ordered In2S2.5Se0.5 (No. 5), under biaxial strain of +2.4% in the (010) plane, other dimensions fixed by SevenNet-0+D3(BJ) (machine-learned potential) => E_strain 11.19 meV per atom, average in-plane stress (tensile positive) 3.099 GPa
Hf2N2S (No. 164) by GGA-PBEsol (remark: without LO-TO splitting) => maximum zone-center phonon frequency (no LO-TO splitting) 627 cm-1
ZrFe2C (No. 225) by MACE-MPA-0 (machine-learned potential) => formation energy from the elements 0.84 eV per atom
In2TeS (Fmmm), +1.6% uniaxial strain along [001] by GGA-PBEsol => E_strain 0.553 meV per atom, uniaxial stress σ (positive in tension) 0.534 GPa
alpha-Al2O3 (R-3c), at 3 GPa by rigid-ion Morse (force field) => V/N 8.2 Å3/atom [measured: Al2O3 (R-3c) at ambient pressure: volume 8.49 Å³/atom (298 K, diffraction)]
Cd4ZnSe4Te (No. 160), uniaxially strained by +2% along [0001], zero transverse strain by HSEsol => theoretical band gap Eg 0.49 eV
ordered Mg0.5Zn0.5O (No. 156) by rigid-ion Morse (force field) => V/N 11.8 Å3/atom
SrCaTiO4 (I4mm) by GGA-PBE (remark: doubtful) => conduction-band effective mass 0.62 m_e
CaTi2SnO6 (No. 123) by MACE-MPA-0+D3(BJ) (machine-learned potential) => V/N 11.8 Å3/atom
NbPtS4 (P2/m) by PBE+D3(BJ) => formation energy from the elements -0.64 eV per atom
ScAl2GaO6 (R3) by MACE-MPA-0 (machine-learned potential) => lowest zone-center optical phonon frequency (negative if imaginary) 182.8 cm-1
SnSiGe2O8 (No. 2), (001) biaxial strain, ε = +1% by r²SCAN => hole eff. mass (directional harmonic avg.) 1.375 m_e, E_strain 2.354 meV per atom, average in-plane stress (tensile positive) 4.286 GPa